Computed values

GGA-PBEsol predicts that tetragonal Li4OBrI (I4mm) has a calculated electronic band gap of 4.43 eV.
Experiment gives unstrained BeO (wurtzite, P63mc) a band gap of 10.6 eV. DFT-LDA gives tetragonal BeO (P4_2/mnm) (-1% uniaxial strain along [001]) a calculated electronic band gap of 7.25 eV.
TASK predicts that cubic TiIrZnAl (F-43m) has a calculated electronic band gap of 0.50 eV.
HSE gives rhombohedral KAgCl2 (R-3m) a calculated electronic band gap of 4.94 eV.
HSE gives tetragonal YCuMnGe2 (I-4m2) (-1.5% uniaxial strain along [110]) a calculated electronic band gap of 0.00 eV.
HSE gives hexagonal MgZn6In (P-6m2) a calculated electronic band gap of 0.00 eV.
GGA-PBEsol gives cubic Ca3AlO (Pm-3m) (+0.5% uniaxial strain along [110]) a calculated electronic band gap of 0.00 eV.
HISS gives Ba2SrNa (P4mm) a calculated electronic band gap of 0.00 eV.